DFT results

Within MS2, Cl4Ta (space group C2/m) is found to have a lattice constant a of 12.613 angstrom, a lattice constant b of 6.755 angstrom, a unit-cell edge length c of 8.530 angstrom and a β angle of 130.82 °. Measurements on it find a = 11.898, b = 6.775, c = 8.145 Å (diffraction cell quoted from ICSD 402406, on the paper's own axes). Within r2SCAN+D3, PtSe2 (space group P-3m1) (remark: without LO-TO splitting) is found to have a highest optical phonon frequency at Γ of 228 cm-1. BiITe (space group P3m1) (based on the r²SCAN-rVV10 crystal structure) was studied in HSE06, changed by as much as spin-orbit coupling changes the semilocal one, where its theoretical bandgap equals 0.56 eV. Experiment gives it a band gap of 0.38 eV. Within DFT (LDA), FeO (space group Fm-3m) is found to have a c33 of 460 GPa, a c44 of 84.8 GPa and a c66 of 84.9 GPa. In the lab, it shows a C44 of 46 GPa (wüstite, single crystal). Within r2SCAN0, F12H24N6O12S3Sb4 (space group P3) is found to have a theoretical bandgap of 6.56 eV. Ge2Hf3 (space group P4/mbm) was studied in B3LYP, where its lattice constant a equals 7.185 angstrom and its unit-cell edge length c equals 3.755 angstrom. Experimentally, it has a = 7.06, c = 3.72 Å (U3Si2 type). Within DFT-PBE, BaTi5O11 (space group P21/c) is found to have a lattice constant a of 7.615 angstrom, a lattice constant b of 14.215 angstrom, a unit-cell edge length c of 10.032 angstrom and a β angle of 130.35 °. Ag2I3O11V (space group Pbca) was studied in BLYP, where its lattice constant a equals 7.351 angstrom, its lattice constant b equals 36.838 angstrom and its unit-cell edge length c equals 8.475 angstrom.